At the PBEsol level, Ta3Co2Cu in P-3m1 shows a K0 of 218 GPa.
According to MACE-MPA-0 (machine-learned potential), BaLuO6I in P312 has a K0 of 72 GPa.
According to PBEsol, tungsten tetraboride (WB4) in P6_3/mmc, #194 has a K0 of 308 GPa. As measured, WB4 (hexagonal hP10, P63/mmc) has a bulk modulus of 262.5 GPa (single crystal, 295 K, single-crystal X-ray diffraction under pressure to 54 GPa).
At the PBEsol level, IrRhBaSi2 in I-4m2, #119 shows a K0 of 80 GPa.
According to PBEsol, ZrZn2O4 in Fd-3m, #227 has a K0 of 168 GPa.
According to PBEsol, Al2GaAsP2 in Cm, #8 has a K0 of 81 GPa.
At the MACE-MPA-0+D3(BJ) (machine-learned potential) level, Li2TeI4Br2 in C2 shows a K0 of 11 GPa.
According to HSE06, TiNbGaAl in Pmmm has a K0 of 144 GPa.
At the PBEsol level, Zn3Mg3Se4Te2 in P3m1, #156 shows a K0 of 50 GPa.
According to vdW-DF2, YNa2SbO4 in P2/m, #10 has a K0 of 76 GPa.
At the PBEsol level, CuPt2Hf in P4/mmm, #123 shows a K0 of 218 GPa.
According to r2SCAN, Ga2Te5 in I4/m has a K0 of 19 GPa.